DFT results

With WC, we obtain for NiSi2 (space group Fm-3m) a volume of 13.1 Å³/atom. Experimentally, it has a volume of 13.17 Å³/atom (diffraction).

With PET-OMat-S (machine-learned potential), we obtain for Co2NI (space group P3m1) a shear modulus (Hill average) of 25.12 GPa, a Young's modulus (Hill average) of 66.80 GPa, an elastic constant C11 of 119.8 GPa, an elastic constant C12 of 60.50 GPa, an elastic constant C13 of 46.88 GPa and an elastic constant C33 of 70.13 GPa.